MoNbSe3Te (space group P3m1, no. 156); r²SCAN+D3(BJ); lattice constant a 3.429 Å; unit-cell edge length c 13.23 Å
Ag4Sb2Sr (space group R-3m, no. 166); r²SCAN; lattice constant a 4.749 Å; unit-cell edge length c 25.36 Å; crystal density 7.671 g/cm3; mean nearest-neighbour distance 2.896 Å; shortest interatomic contact 2.804 Å [expt.: a = 4.74, c = 25.029 Å (trigonal CaCu4P2-type, hexagonal setting, X-ray diffraction)]
Cd2P2O7 (space group C2/m); PBE; lattice constant a 6.919 Å; unit-cell parameter b 9.045 Å; unit-cell edge length c 4.667 Å
CrCuS4Sn (space group Imma, no. 74); PBEsol; lattice constant a 7.000 Å; unit-cell parameter b 7.247 Å; unit-cell edge length c 10.11 Å
ordered W0.5Mo0.5STe (space group P3m1, no. 156), In-on-Mo substitution (In_{Mo}) (next to 6 Te), 16.7% In doping; PBE+D3(BJ); lattice constant a 3.306 Å; unit-cell edge length c 26.23 Å; average distance from the dopant site to its 6 nearest neighbors 2.929 Å; ΔV_atom/V_atom 1.137 %
orthorhombic CaCl2 (space group Pnnm, no. 58), S-on-Cl substitution (S_{Cl}), 25% S doping; PBEsol; lattice constant a 5.910 Å; unit-cell parameter b 6.529 Å; unit-cell edge length c 4.146 Å; average distance from the dopant site to its 3 nearest neighbors 2.783 Å; ΔV_atom/V_atom -2.687 %
SeTaTe3W (space group P3m1, no. 156); rev-vdW-DF2; lattice constant a 3.538 Å; unit-cell edge length c 13.79 Å
Ac2PbZn (space group Fm-3m, no. 225), La-on-Ac substitution (La_{Ac}), site fraction 1/16; r²SCAN; lattice constant a 8.087 Å; average distance from the dopant site to its 8 nearest neighbors 3.462 Å; ΔV_atom/V_atom -0.695 %
ordered Hf0.5Ti0.5Ge (space group Amm2, no. 38); PBEsol; lattice constant a 7.479 Å; unit-cell parameter b 3.802 Å; unit-cell edge length c 4.774 Å
α′-Ag3In (space group Pm-3m, no. 221); PBE; lattice constant a 4.233 Å [expt.: a = 4.144 Å (diffraction)]
Ag; PBE; lattice constant a 4.149 Å; crystal density 10.03 g/cm3; mean nearest-neighbour distance 2.934 Å; shortest interatomic contact 2.934 Å [expt.: a = 4.09 Å (fcc), density = 10.5 g/cm³ (pure)]
InN; LDA; lattice constant a 3.503 Å; unit-cell edge length c 5.665 Å [expt.: a = 3.545, c = 5.703 Å (wurtzite, 298 K)]
MnP2GeSe6, sheet; PBEsol; lattice constant a 6.413 Å; thickness d from the bottommost to the topmost atom 3.406 Å
ordered Sn0.75Ge0.25Se2 (space group C2/m, no. 12); PBE+D3(BJ); lattice constant a 24.76 Å; unit-cell parameter b 3.788 Å; unit-cell edge length c 6.561 Å
TiMoSe2Te2 (space group P-6m2), under -0.8% of biaxial strain in the (0001) plane (on the ordered crystal's own axes); PBE+D3(BJ); lattice constant a 3.381 Å; unit-cell edge length c 13.36 Å
Ba2LaNbO6 (space group C2/m, no. 12); PBEsol; lattice constant a 10.46 Å; unit-cell parameter b 6.048 Å; unit-cell edge length c 6.141 Å; crystal density 6.295 g/cm3; mean nearest-neighbour distance 2.171 Å; lattice parameter β (conventional cell) 125.1 deg
3C-CSi (space group F-43m, no. 216); PBE; lattice constant a 4.386 Å [expt.: a = 4.37 Å (zincblende)]
IrO2 (space group P42/mnm, no. 136); PBEsol; lattice constant a 4.472 Å; unit-cell edge length c 3.154 Å; crystal density 11.81 g/cm3; mean nearest-neighbour distance 1.953 Å; shortest interatomic contact 1.953 Å [expt.: a = 4.49, c = 3.14 Å (rutile), density = 11.7 g/cm³ (tetragonal, 298 K)]
ordered Sn0.5Si0.5O2 (space group C2221, no. 20); PBE; lattice constant a 7.433 Å; unit-cell parameter b 7.442 Å; unit-cell edge length c 7.575 Å
omeiite (As2Os); r²SCAN; lattice constant a 5.422 Å; unit-cell parameter b 6.208 Å; unit-cell edge length c 3.040 Å [expt.: a = 5.406, b = 6.175, c = 2.994 Å (298 K, diffraction, on the paper's own axes)]
hexagonal La2O3 (space group P-3m1), under +1.5% of biaxial strain in the (0001) plane; PBEsol; lattice constant a 3.963 Å; unit-cell edge length c 5.937 Å [expt.: La2O3 (P-3m1 lanthanum oxide): a = 3.937, c = 6.132 Å (powder XRD)]
cubic F2Sr (space group Fm-3m, no. 225); PBE; lattice constant a 5.857 Å; crystal density 4.152 g/cm3; mean nearest-neighbour distance 2.536 Å; shortest interatomic contact 2.536 Å [expt.: a = 5.8 Å (300 K), density = 4.24 g/cm³ (fluorite)]
NbSiC2 (space group P3m1), P substituting for C (site 5 of 6), 1 in 18; r²SCAN; lattice constant a 3.240 Å; unit-cell edge length c 16.58 Å; average distance from the dopant site to its 4 nearest neighbors 2.233 Å; ΔV_atom/V_atom 2.899 %
D022 NbPd3 (space group I4/mmm); PBEsol; lattice constant a 3.879 Å; unit-cell edge length c 7.973 Å; crystal density 11.41 g/cm3; mean nearest-neighbour distance 2.743 Å; shortest interatomic contact 2.743 Å [expt.: a = 3.87, c = 7.96 Å (diffraction)]
Zn4SnSiO8 (space group F-43m), H substituting for O (1-fold site), 1 in 32; r²SCAN; lattice constant a 8.453 Å; avg. dopant–NN distance 1.496 Å; ΔV_atom/V_atom 1.471 %
ordered Mg0.5Zn0.5O (space group P3m1, no. 156), N-on-O substitution (N_{O}) (site 4 of 6), 16.7% N doping; PBEsol; lattice constant a 3.238 Å; unit-cell edge length c 15.71 Å; average distance from the dopant site to its 4 nearest neighbors 2.000 Å; ΔV_atom/V_atom 0.212 %
ordered Hf0.5Zr0.5GeS (space group P4mm, no. 99), Si-on-Ge substitution (Si_{Ge}), 25% Si doping; r²SCAN; lattice constant a 3.601 Å; unit-cell edge length c 8.018 Å; average distance from the dopant site to its 8 nearest neighbors 2.685 Å; ΔV_atom/V_atom -1.105 %
NiP2O6 (space group P-31m); PBEsol (remark: not the ground state); lattice constant a 4.484 Å; unit-cell edge length c 4.358 Å
Sb2Se2Te (space group R3m, no. 160), +2% biaxial strain in the (0001) plane; PBE+D3(BJ); lattice constant a 4.189 Å; unit-cell edge length c 27.98 Å [expt.: unstrained Sb2Se2Te (R3m): a = 4.112, c = 29.495 Å (diffraction)]
MoSTe (space group R3m, no. 160); PBE+D3(BJ); lattice constant a 3.326 Å; unit-cell edge length c 19.12 Å; crystal density 6.950 g/cm3; mean nearest-neighbour distance 2.516 Å; average interlayer spacing 6.374 Å
rutile GeO2, -2% biaxial strain in the (001) plane; PBEsol; lattice constant a 4.342 Å; unit-cell edge length c 2.924 Å [expt.: unstrained GeO2 (rutile type, P42/mnm): a = 4.397, c = 2.862 Å]
ordered In0.5Ga0.5S0.5Se0.5 (space group P-6m2, no. 187), Sb-on-Se substitution (Sb_{Se}), site fraction 1/8; rVV10; lattice constant a 3.935 Å; unit-cell edge length c 16.15 Å; average distance from the dopant site to its 3 nearest neighbors 2.617 Å; ΔV_atom/V_atom 1.392 %